Computed values

Compound & Space group & Case & Functional & Result & observed \\
\hline
α-silicon nitride & P31c & uniaxial strain ∥ [11-20]: +1.6% & PET-MAD-S 1.6 (machine-learned potential) & volume 10.5 Å3/atom & unstrained Si3N4 (P31c): volume = 10.49 Å³/atom (diffraction) \\
tetragonal dimolybdenum nitride & - & -1.5% (001) biaxial strain, out-of-plane dimension fixed & GGA-PBEsol & DOS within ~0.2 eV of EF 0.652 states/eV per atom; avg. in-plane stress (+ = tension) -13.04 GPa & - \\